Calculated properties

- Ta₂Nb₂CN in P3m1, +2% biaxial strain in the (11-20) plane: PET-OMat-S (machine-learned potential) (remark: without LO-TO splitting) highest phonon wavenumber at q = 0 (without LO–TO splitting) 615 cm-1
- V3Ag in Cmmm: SevenNet-l3i5 (machine-learned potential) isotropic shear modulus μ (Hill approximation) 39.15 GPa, Hill-averaged Young's modulus 107.6 GPa, Poisson's ratio (Voigt–Reuss–Hill average) 0.374, longitudinal wave speed cL in a polycrystal 5.172 km s⁻¹, S-wave velocity of the polycrystalline material 2.319 km s⁻¹, θD from the mean sound velocity 316.7 K
- CaRu₂GeAs in I4mm: HSE mean atomic volume 18 Å³ per atom
- Zr₂P₂O in C2/m, -3% biaxial strain in the (100) plane: r2SCAN+SOC electronic DOS in a window of about ±0.2 eV centered on the Fermi energy 0.149 states/eV per atom, strain energy Es 25.64 meV atom⁻¹, avg. in-plane stress (+ = tension) -7.655 GPa
- HgTe in P3₂21, +3.6% shear strain between [11-20] and [0001]: r2SCAN+D4 strain energy Es 2.192 meV atom⁻¹, τ 0.618 GPa
- YGaAl₂N₄ in Pmm2: MACE-MPA-0+D3(BJ) (machine-learned potential) frequency of the lowest Γ-point optical mode (negative values denote imaginary frequencies) 102.1 cm-1
- Au₂AgZn₄ in R3̄m: PET-MAD-S 1.6 (machine-learned potential) ΔEf -0.2 eV/atom
- Mg2Sn2P3As in C2, +2.25% biaxial strain in the (001) plane, other dimensions held: mBJ computed smallest valence-to-conduction band gap at the same k-point 1.659 eV
- VNbMoP₃ in R3: r²SCAN unit-cell edge length a 5.617 angstrom, c 9.625 angstrom, crystal density 6.302 g/cm^3, mean nearest-neighbour distance 2.445 angstrom, mean interatomic distance between molybdenum and its 6 nearest neighbouring atoms 2.468 angstrom
- Ba₂AgAu₄As₃ in P4̄m2: PET-OMAD-S (machine-learned potential) frequency of the lowest Γ-point optical mode (negative values denote imaginary frequencies) -34.16 cm-1
- ZrVSb in I4/mmm: r2SCAN+SOC electronic DOS in a window of about ±0.2 eV centered on the Fermi energy 0.567 states/eV per atom
- Ti₆Fe₄ZnIn in I4/mmm: N12 ΔEf -0.3 eV/atom
- Sn5C3Si2 in Cm: r²SCAN ΔEf 0.6 eV/atom
- Cd₂OS in P3m1, at 2 GPa: LDA (remark: without LO-TO splitting) highest phonon wavenumber at q = 0 (without LO–TO splitting) 436 cm-1
- LiO in P6̄2m, at 9 GPa: GGA-PBEsol (remark: without LO-TO splitting) highest phonon wavenumber at q = 0 (without LO–TO splitting) 950 cm-1; vs experimental value: LiO (P63/mmc) at ambient pressure: highest zone-centre phonon 790 cm⁻¹ (powder, Raman)
- CsSnBr₃ in R3̄c: r2SCAN+rVV10 computed energy band gap 0.7 eV